Calculated properties

At the SevenNet-l3i5 (machine-learned potential) level, ScCu2InO4 (C2/m) (remark: without LO-TO splitting) shows a highest zone-center phonon of 652 cm-1.
According to MACE-MPA-0 (machine-learned potential), Pt6AgIn (P4/mmm) (remark: without LO-TO splitting) has a highest zone-center phonon of 171 cm-1.
According to DFT-PBE, CaSrTi2O6 (Amm2) (remark: without LO-TO splitting) has a highest zone-center phonon of 780 cm-1.
At the MACE-MPA-0 (machine-learned potential) level, SnHgLa$_{2}$O$_{6}$ (P4/mmm) (remark: without LO-TO splitting) shows a highest zone-center phonon of 731 cm-1.
According to DFT (LDA), silicon(IV) oxide (P3$_{1}$21) (+3.6% biaxial strain in (0001), no Poisson relaxation) (remark: without LO-TO splitting) has a highest zone-center phonon of 1157 cm-1. In the lab, unstrained SiO2 (P3221) shows a highest zone-centre phonon of 1157 cm⁻¹ (1.5 K, infrared reflectivity fit).
At the DFT-PBEsol level, Al$_{5}$In$_{3}$N$_{8}$ (Pm) (in the unit cell of Ga$_{3}$Al$_{5}$N$_{8}$) (remark: without LO-TO splitting) shows a highest zone-center phonon of 897 cm-1.
According to PBE+D3(BJ), W$_{2}$SSe$_{3}$ (Pmn2$_{1}$) ((001)-plane biaxial strain: -0.75%) (remark: without LO-TO splitting) has a highest zone-center phonon of 395 cm-1.
According to PBE+D3(BJ), K2SrH2Br2 (P4/mmm) (at 4 GPa) (remark: without LO-TO splitting) has a highest zone-center phonon of 1473 cm-1.